1. Ti<sub>2</sub>VMoSi<sub>4</sub> (Pmm2, no. 25): r²SCAN atomic volume 14.3 Å^3/atom
2. CaAsH (P2<sub>1</sub>/m, no. 11): GGA-PBEsol atomic volume 18.3 Å^3/atom
3. NaLiO (F-43m): HSE atomic volume 11.3 Å^3/atom
4. marcasite-type iron diselenide (Pnnm, no. 58), at 4 GPa: DFT-LDA atomic volume 15.1 Å^3/atom [experiment: FeSe2 (Pnnm) at ambient pressure: volume 16.51 Å³/atom (148 K, diffraction)]
5. BaCoPtP2 (I-4m2): HSE atomic volume 20.0 Å^3/atom
6. manganese diselenide (P6<sub>3</sub>/mmc, no. 194): BEEF-vdW (remark: not the ground state) atomic volume 22.2 Å^3/atom [experiment: MnSe2 (Pa-3): volume 22.02 Å³/atom (diffraction)]
7. Na2InGaSe4 (I-4), at 1 GPa: PBE0-1/3 atomic volume 27.4 Å^3/atom
8. TaRhPtCu (F-43m, no. 216): PET-OMat-S (machine-learned potential) atomic volume 15.0 Å^3/atom